crystal	space group	system	theory	remark	volume [A^3/atom]	experimental value
Cs₂HgCl₄	No. 4	+0.8% (010) biaxial strain	PET-OMat-S (machine-learned potential)	-	41	unstrained Cs2HgCl4 (Pnma): volume 35.76 Å³/atom (295 K, diffraction)
1T-PdTe₂	-	pressure: 8 GPa	CHGNet 0.3.0 (machine-learned potential)	-	23	PdTe2 (P-3m1) at ambient pressure: volume 23.90 Å³/atom (113 K, diffraction)
rutile-type SiO₂	-	-	PBE	-	8	volume 7.76 Å³/atom (diffraction)
10H-SiC	No. 156	uniaxial strain ε = +3.6% along [1-100]	PET-MAD-S 1.6 (machine-learned potential)	-	11	unstrained SiC (P3m1): volume 10.34 Å³/atom (diffraction)
ordered Sc₀.₅Al₀.₅N	No. 8	-	SevenNet-0 (machine-learned potential)	doubtful: it relaxed to a cell whose proportions differ from the given one's by over 8%	12	-
vacancy-ordered double perovskite Rb2SnCl6	Fm-3m	-	PBEsol	-	29	volume 28.94 Å³/atom (diffraction)
Sr₃TiMoO₇	No. 107	+3% (100) biaxial strain	PET-OMat-S (machine-learned potential)	-	14	-
Ti₂SnO₆	No. 5	-	PBEsol	-	19	-
Ta2Nb2Si3Ge	Pm	-	PET-OMAD-S (machine-learned potential)	-	16	-
Ga2Al2GeO8	Cm	-1% uniaxial strain along [001]	PBEsol	-	10	-
K2NbCl3Br3	R3m	-	PBE	-	31	-
K₂TaNbO₆	No. 5	-	r2SCAN	-	16	-
AgO	No. 131	+0.8% (001) biaxial strain	PBEsol	-	14	unstrained AgO (C2/c): volume 13.31 Å³/atom (diffraction)
SnSi4C5	I-4m2	-	MACE-MPA-0 (machine-learned potential)	-	12	-
YSc2N3	C2/m	-	PET-OMat-S (machine-learned potential)	-	13	-
shandite (Ni₃Pb₂S₂)	-	+1% (0001) biaxial strain	vdW-DF2	-	21	unstrained Ni3Pb2S2 (R-3m): volume 17.51 Å³/atom (diffraction)